Task: estimate the DFT-PBE result for InBP$_2$ in R3m.
Answer: ΔE$_f$ 0.13 eV per atom

Q: What does DFT-PBEsol give for beta-MoB in Cmcm?
A: The ΔE$_f$ is -0.55 eV per atom.
As measured, MoB (I41/amd) has a formation enthalpy of -104 kJ/mol (at 298 K).

Q: What does DFT-PBE give for Ga2AlAs3 in Imm2 (remark: doubtful: it includes the strain energy of another functional's geometry)?
A: The ΔE$_f$ is -0.39 eV per atom.

Q: What does RPBE give for ReSTe in F-43m (remark: doubtful: it includes the strain energy of another functional's geometry)?
A: The ΔE$_f$ is -0.32 eV per atom.

Task: estimate the DFT-PBEsol result for a 2D slab of TiSn$_3$S$_7$Se in Cm (thickness 1 layer) (remark: doubtful: it includes the strain energy of another functional's geometry).
Answer: ΔE$_f$ -0.60 eV per atom

Q: What does rev-vdW-DF2 give for WMoReS6 in Cm?
A: The ΔE$_f$ is -0.80 eV per atom.

Task: estimate the DFT (LDA) result for HfWV$_2$O$_8$ in Pmmm.
Answer: ΔE$_f$ -2.96 eV per atom

Task: estimate the SevenNet-0+D3(BJ) (machine-learned potential) result for Sr4ZrSn3O12 in P4/m.
Answer: ΔE$_f$ -2.64 eV per atom

Task: estimate the SevenNet-0 (machine-learned potential) result for CdHgGa$_2$Al$_2$Te$_8$ in C2.
Answer: ΔE$_f$ -0.41 eV per atom

Task: estimate the DFT-PBE result for GeSn$_2$N$_4$ in I$\bar{4}$2d (remark: doubtful: it includes the strain energy of another functional's geometry).
Answer: ΔE$_f$ 0.28 eV per atom

Q: What does DFT (LDA) give for a 2D slab of GeSb$_2$Se$_2$Te$_2$ in R3m (thickness 1 layer) (remark: doubtful: it includes the strain energy of another functional's geometry)?
A: The ΔE$_f$ is -0.08 eV per atom.

Task: estimate the PBE+rVV10L result for TaNbN in P4/nmm (remark: doubtful: it includes the strain energy of another functional's geometry).
Answer: ΔE$_f$ -0.77 eV per atom

Q: What does SevenNet-l3i5 (machine-learned potential) give for HfZrTiGeO$_8$ in I$\bar{4}$?
A: The ΔE$_f$ is -2.89 eV per atom.

Q: What does optB88-vdW give for NbMoB$_4$ in Immm?
A: The ΔE$_f$ is -0.47 eV per atom.

Q: What does PET-OMAD-S (machine-learned potential) give for GeSc$_2$Se$_2$S$_2$ in Imm2?
A: The ΔE$_f$ is -1.31 eV per atom.

Q: What does SCAN give for Ta2O5 in Cmmm (remark: doubtful: it includes the strain energy of another functional's geometry)?
A: The ΔE$_f$ is -3.08 eV per atom.
In the lab, Ta2O5 (phase not stated) shows a formation enthalpy of -2060 kJ/mol.